DFT results

SevenNet-l3i5 (machine-learned potential) predicts that Zr2PbSiO8 in I-4m2 has a highest zone-centre vibration of the computed cell of 871.2 cm⁻¹.
DFT-LDA predicts that GaB2N2As(010) in Cm (7.5 Å thick film) has a mean distance to the nearest neighbour of 1.668 Å, a distance between the film's outermost nuclei of 6.930 Å and a shortest distance between two atoms of 1.432 Å.
GLLB-SC predicts that Sn2SSe in Amm2 (remark: doubtful: the k-points may have missed a band edge, or a crossing of bands) has a calculated band gap of 0.61 eV.
r2SCAN+rVV10 gives a neutral Bi_i center in half-Heusler LaPtBi (vs. pure elements, 24 atoms/cell) (remark: doubtful: it includes the strain energy of another functional's geometry) a formation energy of 2.88 eV.
DFT (PBEsol) predicts that MnZn in Pm-3m has a calculated band gap of 0.00 eV.
optB86b-vdW predicts that a (10-10) film of CV2 (thickness t ≈ 10 Å) has a density of states within about 0.2 eV of the Fermi level of 0.866 states/eV per atom.
DFT (PBE) predicts that CaCo2As2(100) in I4/mmm (8.0 Å thick film) has a work function of 4.23 eV.
r2SCAN meta-GGA predicts that HfTaC2(11-20) in R-3m (6.4 Å thick film) (remark: doubtful: it includes the strain energy of another functional's geometry) has a surface energy of 3.69 J/m2.
When Ga4As3P (alloy, F-43m) is measured, the band gap is 1.72 eV (film, photoluminescence). WC gives Ga4As3P in P-43m a calculated band gap of 0.63 eV.
DFT (PBEsol) gives a Li_Mg center (site 1 of 3) in MgZnO2 in P3m1 (1 out of 9) a lattice constant a of 3.250 Å, a lattice constant c of 15.43 Å, a mean distance from the doped site to its 4 nearest neighbours of 1.984 Å and a change in volume per atom of -0.798 %.
PBE0+D3(BJ) predicts that HgZnO2(11-20) in P3m1 (5.1 Å thick film) has a calculated smallest direct gap of 3.707 eV.
LAK gives Sc4AlInN6 in C2/m (remark: doubtful: it includes the strain energy of another functional's geometry) an energy of mixing from Sc2InN3 and Sc2AlN3 in the P-3m1 structure of 31.84 meV/atom.
PBE+D3 predicts that Mg2SnO4(100) in Pbam (7.8 Å thick film) (remark: doubtful: it includes the strain energy of another functional's geometry) has a surface energy of 1.84 J/m2.
DFT (PBE) predicts that a Ge_Bi center (site 3 of 3) in Bi3AlO6 in R3 (1 out of 9) has a lattice constant a of 5.824 Å, a lattice constant c of 14.89 Å, a mean distance from the doped site to its 6 nearest neighbours of 2.333 Å and a change in volume per atom of -0.281 %.
DFT (PBE) predicts that the (100) surface of Ga6P3Sb2As in C2 (6.1 Å film) has a calculated smallest direct gap of 0.536 eV.
HSE06 hybrid DFT predicts that a sheet of Pt4SeS7 has a calculated widest gap near the Fermi level of 2.493 eV and a calculated gap between filled and empty levels of 2.493 eV.